First-principles data

When tetragonal NbLaO4 (-0.8% isotropic strain within the (001) plane) is calculated with WC, the volume per atom is 13.8 Å^3/atom. In experiments on unstrained NbLaO4 (C2/c), the volume is 13.85 Å³/atom (diffraction).